First-principles data

Task: estimate the PET-OMat-S (machine-learned potential) result for the yttrium cadmium silicide YCd3Si2 [P6/mmm, no. 191].
Answer: enthalpy of formation 0.11 eV/atom

Task: estimate the DFT-LDA result for lutetium tantalate [P-4m2, no. 115] (remark: doubtful: it includes the strain energy of another functional's geometry).
Answer: enthalpy of formation -3.43 eV/atom

Task: estimate the PBE+D3(BJ) result for Ag2Al2SSe3 [P3m1, no. 156].
Answer: enthalpy of formation -0.38 eV/atom

Task: estimate the DFT (PBE) result for Zr5TiN6 [Pmmm] (remark: doubtful: it includes the strain energy of another functional's geometry).
Answer: enthalpy of formation -1.73 eV/atom

Task: estimate the AM05 result for ZnSiCl6 [P-3, no. 147] (remark: doubtful: it includes the strain energy of another functional's geometry).
Answer: enthalpy of formation -1.02 eV/atom

Q: What does PBE+D3(BJ) give for the Au-Ag-In compound Au2AgIn [P-6m2, no. 187]?
A: The enthalpy of formation is 0.01 eV/atom.

Task: estimate the DFT (PBE) result for the scandium gold titanium oxide ScAuTi2O6 [I-42m, no. 121].
Answer: enthalpy of formation -2.39 eV/atom

Task: estimate the DFT (PBEsol) result for In3NSb2 [P3m1, no. 156].
Answer: enthalpy of formation 0.26 eV/atom

Q: What does DFT-LDA give for Cd2Zn6S5Se3 [P3m1, no. 156] (remark: doubtful: it includes the strain energy of another functional's geometry)?
A: The enthalpy of formation is -0.74 eV/atom.

Q: What does r2SCAN meta-GGA give for MoVSe4 [P-6m2] (remark: doubtful: it includes the strain energy of another functional's geometry)?
A: The enthalpy of formation is -0.80 eV/atom.

Task: estimate the vdW-DF-cx result for Cs3NbO8 [I-42m].
Answer: enthalpy of formation -1.72 eV/atom

Q: What does r2SCAN meta-GGA give for Sc2GeSiO7 [Cm, no. 8] (remark: doubtful: it includes the strain energy of another functional's geometry)?
A: The enthalpy of formation is -3.10 eV/atom.

Task: estimate the DFT-LDA result for gamma-copper(I) iodide [F-43m, no. 216].
Answer: enthalpy of formation -0.33 eV/atom
Measurements on CuI (F-43m) find a formation enthalpy of -67.77 kJ/mol, or -0.3512 eV/atom (powder, 298.15 K, assessed thermochemical data).

Task: estimate the DFT (PBE) result for PbCd2S3 [Cmmm] (remark: doubtful: it includes the strain energy of another functional's geometry).
Answer: enthalpy of formation -0.27 eV/atom

Q: What does LAK give for PbZnSSe [P3m1, no. 156]?
A: The enthalpy of formation is -0.72 eV/atom.

Task: estimate the DFT (PBE) result for the Cs-Bi compound CsBi2 [Fd-3m, no. 227] (remark: doubtful: it includes the strain energy of another functional's geometry).
Answer: enthalpy of formation -0.26 eV/atom

Q: What does DFT (PBEsol) give for the Ir-Pt-Cu-Al compound IrPtCu2Al8 [C222, no. 21] (remark: doubtful: it includes the strain energy of another functional's geometry)?
A: The enthalpy of formation is -0.43 eV/atom.

Q: What does DFT (PBEsol) give for silver metagermanate [Cmc21, no. 36]?
A: The enthalpy of formation is -0.86 eV/atom.

Task: estimate the PBE+D3(BJ) result for germanium dioxide [I41/amd, no. 141].
Answer: enthalpy of formation -1.58 eV/atom
Experimentally, GeO2 (phase not stated) has a formation enthalpy of -580 kJ/mol (298 K).

Q: What does PBE+U give for the thallium nickel zirconium fluoride TlNiZrF7 [Cmcm, no. 63]?
A: The enthalpy of formation is -3.18 eV/atom.

Task: estimate the AM05 result for Na2NiO2 [I4/mmm].
Answer: enthalpy of formation -1.04 eV/atom

Q: What does DFT (PBE) give for the manganese cobalt gallium germanide Mn4Co8Ga3Ge [R-3m, no. 166]?
A: The enthalpy of formation is -0.24 eV/atom.

Q: What does PET-OMat-S+D3(BJ) (machine-learned potential) give for the indium gallium arsenide InGa3As4 [P-4m2, no. 115]?
A: The enthalpy of formation is -0.25 eV/atom.

Q: What does RPBE give for CsInMoWO8 [P3m1, no. 156]?
A: The enthalpy of formation is -1.99 eV/atom.